Simulation summary

Ra2InSb2F (P-4m2); HSE06 hybrid DFT; theoretical bandgap energy 0.44 eV
RbSnBr3 (Pnma), start: r²SCAN; GW (G0W0 from r2SCAN); theoretical bandgap energy 2.52 eV
BaAc2S4 (I-42d); HSE06 hybrid DFT; theoretical bandgap energy 3.35 eV
LiBa2Mg2Al5N8 (P4_2/m); HSE06 hybrid DFT; theoretical bandgap energy 3.23 eV
Pb21IrV6O28(PO4)7 (R3); r2SCAN+rVV10; theoretical bandgap energy 1.31 eV
Au17InAl18S36 (Amm2); B3LYP; theoretical bandgap energy 1.64 eV
Cd8Te7Se (F-43m); r2SCAN+rVV10; theoretical bandgap energy 0.96 eV
YCuMg2W4O16 (P2/c); HSE06 hybrid DFT; theoretical bandgap energy 2.44 eV
Ca4La8Te15 (R3m), no spin; r2SCAN+rVV10; theoretical bandgap energy 0.00 eV
Zn5In4Ga4S17 (I-4); HSE06 hybrid DFT; theoretical bandgap energy 2.61 eV
Rh3Al2Sn (P4/mmm); r2SCAN meta-GGA; theoretical bandgap energy 0.00 eV
Ac4TeSeS4 (P2/m); HSE06 hybrid DFT; theoretical bandgap energy 3.11 eV
LiGdHg10Se4S8 (P1); HSE06 hybrid DFT; theoretical bandgap energy 0.80 eV
BeMoO4 (I-4); r2SCANh; theoretical bandgap energy 5.41 eV
Mg2GeSiN4 (Pc); HSE06 hybrid DFT; theoretical bandgap energy 4.93 eV
In2TeSe2 (I4_1md); r2SCAN+rVV10; theoretical bandgap energy 1.77 eV
MgBe2N2 (P-3m1); HSE06 hybrid DFT; theoretical bandgap energy 5.40 eV
BiAsO5 (Cc); r2SCAN+rVV10; theoretical bandgap energy 0.75 eV
Cs2WO(O2)F4 (P1); HSE06 hybrid DFT; theoretical bandgap energy 4.99 eV
CsZr16Se18 (Pmm2); r2SCAN meta-GGA; theoretical bandgap energy 0.00 eV
PbP2N4 (Pna2_1); HSE06 hybrid DFT; theoretical bandgap energy 4.03 eV
K2C6ON8 (Fddd); HSE06 hybrid DFT; theoretical bandgap energy 3.27 eV
SeO2 (P21); G0W0 with spin-orbit coupling; theoretical bandgap energy 5.04 eV
K6PdAs2 (R-3m); HSE06 hybrid DFT; theoretical bandgap energy 0.45 eV
GdY7Si8O28 (P1); HSE06 hybrid DFT; theoretical bandgap energy 7.05 eV
TiSn2 (P6_222); HSE06 hybrid DFT; theoretical bandgap energy 0.00 eV
Cs2PbC14Bi6 (Pm); r2SCAN+rVV10; theoretical bandgap energy 0.00 eV
Rh2As (Fm-3m); r2SCAN+rVV10; theoretical bandgap energy 0.00 eV
LuScO3 (P6_3cm); HSE06 hybrid DFT; theoretical bandgap energy 4.72 eV
alpha-GaPO4 (P3_121); HSEsol; theoretical bandgap energy 6.73 eV [observed: band gap 7.1 eV]
Zn4Ga3Al5O16 (R32); DD-RSH-CAM with spin-orbit coupling; theoretical bandgap energy 7.06 eV
c-Zr3N4 (I-43d); HSE06 hybrid DFT; theoretical bandgap energy 1.56 eV [observed: band gap 1.6 eV (cubic Th3P4 type, direct; spectroscopy combined with theory, soft X-ray spectroscopy)]